DFT results

Calculations on Bi$_{2}$NiO$_{6}$ (bismuth nickel oxide) (space group P4$_{2}$/mnm, No. 136) with a learned potential, on slabs that it relaxed and DFT didn't yield a Wulff-averaged surface energy from slabs optimized by a machine learning interatomic potential without DFT relaxation of 1.17 J/m², an area fraction of the dominant facet family in the Wulff shape (MLIP-relaxed slabs, no DFT relaxation) of 33 %, a flatness of the Wulff construction from slabs optimized with a machine-learned interatomic potential and not with DFT of 1, an elongation of the Wulff construction from slabs optimized with a machine learning interatomic potential but not with DFT of 1.098 and a sphericity Ψ of the Wulff construction from slabs optimized with a machine-learned interatomic potential and not with DFT of 0.95.
With r2SCAN meta-GGA, we obtain for a neutral N vacancy defect in WN$_{2}$ (tungsten nitride) (space group P6$_{4}$22, No. 181) a change in net magnetic moment per vacancy of 0.00 μB.
Calculations on Tb2Ti2O7 (space group Fd-3m) with HSE06 hybrid DFT (remark: 4f levels left out) yield a calculated minimum direct band gap of 4.54 eV and a calculated E$_{g}$^SOC of 4.54 eV.
Calculations on the (102) surface of Ag2ZnSiTe4 (space group I-42m) with r2SCAN+rVV10 (remark: about 0.6 eV less on a face of like energy) yield an electron affinity χ from a semilocal functional of 4.33 eV and a depth of the valence band maximum below the vacuum level in semilocal DFT of 4.96 eV.
Calculations on La$_{2}$ScGaO$_{6}$ (lanthanum scandium gallium oxide) (space group P2$_{1}$/c, No. 14) with DD-RSH-CAM with spin-orbit coupling yield a calculated E$_{g}$ of 7.27 eV.
With r2SCAN meta-GGA, we obtain for the Ni-Ir-In compound NiIrIn (space group C2/m, No. 12) a formation energy of -0.03 eV per atom.
With optB88-vdW, we obtain for Sb$_{4}$SeS$_{2}$ (space group R$\bar{3}$m, No. 166) a total magnetic moment per atom of 0.00 Bohr magnetons per atom.
Calculations on BaBi$_{2}$Nb$_{2}$O$_{9}$ (barium bismuth niobium oxide) (space group Cmc2$_{1}$, No. 36) with r2SCAN meta-GGA yield a calculated E$_{g}$ of 2.68 eV. As measured, BaBi2Nb2O9 (I4/mmm) has a band gap of 3.2 eV (powder, UV-visible absorption).
With r2SCAN meta-GGA, we obtain for Y$_{5}$Ru$_{2}$O$_{12}$ (yttrium ruthenium oxide) (space group C2/m, No. 12) a maximum on-site magnetic moment of 1.34 μB, a net magnetization of 0.00 T and an energetic preference for ferromagnetism over the lowest-lying alternative ordering of -12 meV per magnetic atom.
With r2SCAN meta-GGA, we obtain for CaTe2O5 (space group P21/c) a volumetric mass density of 4.56 g/cc, an energy above the convex hull of competing phases of -15 meV per atom and an atomisation energy per atom of 4.36 eV per atom.
Calculations on CsPrSe$_{2}$ (cesium praseodymium selenide) (space group R$\bar{3}$m, No. 166) with r2SCAN+rVV10 (remark: 4f moments left out) yield a total magnetic moment per atom of 0.00 Bohr magnetons per atom.
Calculations on SiSe2 (space group P21/c) (scheme: MBD, parts: layers) with HSE06+TS (on r2SCAN+rVV10's structures) yield an exfoliation energy from HSE06 with the Tkatchenko–Scheffler correction of 15.6 meV Å⁻².
Calculations on Sr$_{3}$CrN$_{4}$ (strontium chromium nitride) (space group Pbca, No. 61) with HSE06 hybrid DFT yield a calculated E$_{g}$ of 2.56 eV.
Calculations on NaTlO$_{2}$ (sodium thallium oxide) (space group R$\bar{3}$m, No. 166) with r2SCAN+rVV10 yield a volume of 13.2 Å3/atom.
Calculations on ScGeSe (space group R$\bar{3}$m, No. 166) with r2SCAN+rVV10 yield a total magnetic moment per atom of 0.00 Bohr magnetons per atom.
Calculations on the (106) surface of Ti8MnCu3 (space group P4/mmm) with r2SCAN meta-GGA yield an electron work function of 4.28 eV.
Calculations on Ca$_{3}$ZnMnO$_{6}$ (calcium zinc manganese oxide) (space group R$\bar{3}$c, No. 167) with r2SCAN+rVV10 yield a volume of 11.4 Å3/atom.
Calculations on Sc5As2Se2 (space group Cmce) with r2SCAN meta-GGA yield a total magnetic moment per atom of 0.00 Bohr magnetons per atom.
Calculations on pyrite-type PtSb2 (space group Pa-3) with r2SCAN meta-GGA yield a B$_{0}$ of 117 GPa.
With HSE06 with spin-orbit coupling, we obtain for In2TeSe4 (space group I4/m) a ΔE$_{g}$ (smallest vertical gap minus band gap, HSE06 with SOC) of 0.13 eV and a SOC-induced band gap narrowing (HSE06) of 0.01 eV.
Calculations on Ti on Mo's site in BaMo3O10 (space group P21/c) with r2SCAN, against HSE06's band edges yield a donor level below the CBM of 1.54 eV, an acceptor level above the VBM of 2.32 eV and a depth of the defect's deepest level from the nearer band edge of 1.54 eV.
With HSE06 hybrid DFT, we obtain for La$_{2}$O$_{2}$Se (space group P$\bar{3}$m1, No. 164) a calculated minimum direct band gap of 3.65 eV and a calculated E$_{g}$^SOC of 3.26 eV.
With r2SCAN+rVV10, we obtain for the (22$\bar{1}$) face of Rb$_{2}$TeSe$_{4}$ (space group C2/m, No. 12) a surface energy σ of 0.32 J/m².
Calculations on Rb$_{2}$Sn$_{2}$O$_{3}$ (rubidium tin oxide) (space group R$\bar{3}$m, No. 166) with HSE06+D3 yield a calculated E$_{g}$ of 1.55 eV.